Computed values

Calculations on tetragonal NbCoAl$_5$ (P4/mmm, #123) with TM yield a density of electronic states g(E) within roughly 0.4 eV on either side of the Fermi level of 0.492 states/eV per atom.

Calculations on the (10-10) surface of Ca2PdAl3 (P63/mmc) (9.7 Å film) with DFT (r2SCAN) yield a mean nearest-neighbor separation of 2.841 Å, a slab thickness between the outermost nuclei of 8.268 Å and a shortest interatomic distance d$_{min}$ of 2.665 Å.

With DFT-PBEsol, we obtain for MgFe2 (P63/mmc) a density of electronic states g(E) within roughly 0.4 eV on either side of the Fermi level of 0.991 states/eV per atom, a spin polarization near the Fermi level of -9.64 %, a Voigt–Reuss–Hill shear modulus of 74.53 GPa, a Hill Young's modulus E$_H$ of 150.5 GPa, a C11 of 183.9 GPa and a C12 of 22.78 GPa.

Calculations on a (010)-oriented film of BeHg$_4$Te$_5$ (about 9 Å thick (on the ordered crystal's own axes), with Se for the outermost Te) with hybrid DFT (HSE06) yield an ionization energy of 5.65 eV.

Calculations on Pb$_{Sb}$ in cubic Ni$_3$Sb (Pm$\bar{3}$n, #223) (1 in 8) with DFT-PBEsol yield a density of electronic states g(E) within roughly 0.4 eV on either side of the Fermi level of 1.232 states/eV per atom.

Calculations on a 2D sheet of monoclinic Zr$_2$Sn$_3$S$_7$Se$_3$ (Cm, #8) (2 layers) with r²SCAN+D3(BJ) yield an ionization energy of 6.53 eV.

With DFT (LDA), we obtain for Sn$_{Ga}$ in tetragonal TaV$_2$Ga (P4/mmm, #123) (25% Sn) a density of electronic states g(E) within roughly 0.4 eV on either side of the Fermi level of 0.916 states/eV per atom.

Calculations on monoclinic Pb$_3$Zr$_2$SnO$_9$ (Cm, #8) with DFT (r2SCAN) yield a formation enthalpy of -2.39 eV per atom.

Calculations on the (100) surface of ZnVO3 (Pnma) (10.2 Å film) with DFT (r2SCAN) yield an E$_{vac}$ − E$_{CBM}$ of 4.71 eV.

With SCAN, we obtain for Mo substituting for Ta in K2TaRuO6 (Fm-3m) (1 in 4) (remark: not the ground state; doubtful: the run may have ended in a false, metastable or unconverged electronic or spin state) a density of electronic states g(E) within roughly 0.4 eV on either side of the Fermi level of 0.494 states/eV per atom, a total spin moment per cell of 0.000 μ_B and a largest single-site spin moment (m$_{max}$) of 0.000 μ_B.

Calculations on Vac$_{Al}^{0}$ (site 3 of 4) in monoclinic ScAlN$_2$ (Pm, #6) (32-atom cell, from the pure elements) with DFT (r2SCAN) (remark: doubtful: the cell, or its vacuum, may be too small for this result) yield an energy of formation of 8.72 eV.

With DFT (r2SCAN), we obtain for a (110)-oriented film of IrNiCuAl (about 8 Å thick, with Co for the outermost Al) a density of electronic states g(E) within roughly 0.2 eV on either side of the Fermi level of 0.633 states/eV per atom, a spin polarization near the Fermi level of -56.07 % and a largest single-site spin moment (m$_{max}$) of 2.291 μ_B.

Calculations on trigonal PdAg$_5$Sn$_2$ (P3m1, #156) with DFT (LDA) yield a formation enthalpy of 0.03 eV per atom.

With DFT-PBEsol, we obtain for a (110) slab of cubic MgRuCoGe (F$\bar{4}$3m, #216) (6.3 Å film) an electron work function of 4.26 eV.

Calculations on a (11$\bar{2}$0) slab of hexagonal Rh$_2$Zn$_4$GeSi (P$\bar{6}$m2, #187) (4.1 Å film) with hybrid DFT (HSE06) (remark: doubtful: it includes the strain energy of another functional's geometry) yield a surface energy γ of 1.41 J m-2.

Calculations on a neutral Cd vacancy (site 1 of 2) in CdO (Pmmn) (24-atom cell) with hybrid DFT (HSE06) yield a calculated largest spacing between adjacent energy levels near the Fermi level of 0.848 eV, a calculated HOMO-LUMO gap of 0.848 eV, a total spin moment per cell of 2 μ_B and a largest single-site spin moment (m$_{max}$) of 0.806 μ_B. In the lab, undoped CdO (phase not stated) shows an optical gap of 2.1 eV (table mostly from optical gaps).

Calculations on Hf$_{Pu}$ in cubic PuRu$_3$C (Pm$\bar{3}$m, #221) (25% Hf) with DFT-PBEsol yield a spin polarization near the Fermi level of 70.82 %.

Calculations on the (101) surface of Nb4MoGe3 (I4/mcm) (9.0 Å film) with hybrid DFT (HSE06) (remark: doubtful: it includes the strain energy of another functional's geometry) yield a surface energy γ of 2.04 J m-2.

With DFT (r2SCAN), we obtain for a neutral H interstitial in ScPt12Sn3 (P4/mmm) (32-atom cell, from the pure elements) an energy of formation of 0.47 eV.

With DFT (r2SCAN), we obtain for double perovskite Sr$_2$AlNbO$_6$ a cell parameter a of 7.787 Å. Experimentally, it has a = 7.779 Å (295 K, X-ray powder diffraction).

Calculations on orthorhombic MoWCo$_4$Ni$_2$ (Cmmm, #65) with DFT (r2SCAN) yield an average nearest-neighbor distance around Mo (CN = 12) of 2.525 Å.

Calculations on Mg2Rh3In (Cmmm) with BEEF-vdW yield a density of electronic states g(E) within roughly 0.2 eV on either side of the Fermi level of 0.406 states/eV per atom.

With DFT (r2SCAN), we obtain for a neutral O interstitial (O_i) in MgVGaO4 (Imma) (simulation box of 28 atoms) a density of electronic states g(E) within roughly 0.4 eV on either side of the Fermi level of 0.107 states/eV per atom, a spin polarization near the Fermi level of 99.26 %, a total spin moment per cell of 6 μ_B and a largest single-site spin moment (m$_{max}$) of 1.645 μ_B.

Calculations on Ti$_{Nb}$ in cubic TaNbW$_2$ (F$\bar{4}$3m, #216) (1 in 8) with vdW-DF-cx yield a density of electronic states g(E) within roughly 0.4 eV on either side of the Fermi level of 0.743 states/eV per atom.

Calculations on a (11$\bar{2}$0) slab of trigonal Ag$_2$Cu$_7$ (P$\bar{3}$1m, #162) (9.1 Å film) with DFT (r2SCAN) yield a mean nearest-neighbor separation of 2.491 Å, a slab thickness between the outermost nuclei of 7.738 Å and a shortest interatomic distance d$_{min}$ of 2.425 Å.

Calculations on Vac$_{Zr}^{0}$ (site 1 of 2) in monoclinic Zr$_2$Ta$_2$WC$_5$ (Cm, #8) (30-atom cell) with r²SCAN+rVV10 yield a density of electronic states g(E) within roughly 0.4 eV on either side of the Fermi level of 0.223 states/eV per atom.

Calculations on a (110) slab of tetragonal V$_2$MoPd (P4/mmm, #123) (4.3 Å film) with HSE12s+SOC yield a density of electronic states g(E) within roughly 0.2 eV on either side of the Fermi level of 0.550 states/eV per atom.

With DFT-PBEsol, we obtain for S$_{Cl}$ in tetragonal K$_2$MgCl$_2$I$_2$ (I4/mmm, #139) (1 in 10) a ΔE$_{sub}$ of 2.71 eV.

Calculations on a neutral P-on-In antisite (4-fold site) in In2Al2N3P (P3m1) (32-atom cell) with hybrid DFT (HSE06) yield a density of electronic states g(E) within roughly 0.4 eV on either side of the Fermi level of 0.040 states/eV per atom.

Calculations on Vac$_{K}^{0}$ (site 2 of 3) in rhombohedral K$_3$WO$_3$F$_3$ (R3, #146) (30-atom cell) with vdW-DF-C09 (remark: doubtful: the moment doesn't fit the electron count, so bands are partly filled on this k-mesh) yield a total spin moment per cell of 0.877 μ_B and a largest single-site spin moment (m$_{max}$) of 0.151 μ_B.

Calculations on Vac$_{Ge}^{0}$ (next to 3 Ge and 1 Sn) in monoclinic Sn$_2$Ge$_3$ (Cm, #8) (30-atom cell) with hybrid DFT (HSE06) (remark: doubtful: a label or description may not fit the structure that was computed) yield a density of electronic states g(E) within roughly 0.4 eV on either side of the Fermi level of 0.174 states/eV per atom.

Calculations on H$_{i}^{0}$ in trigonal Hf$_3$S$_4$Te$_2$ (P$\bar{3}$m1, #164) (36-atom cell, from the pure elements) with DFT (r2SCAN) (remark: doubtful: it includes the strain energy of another functional's geometry) yield an energy of formation of 1.06 eV.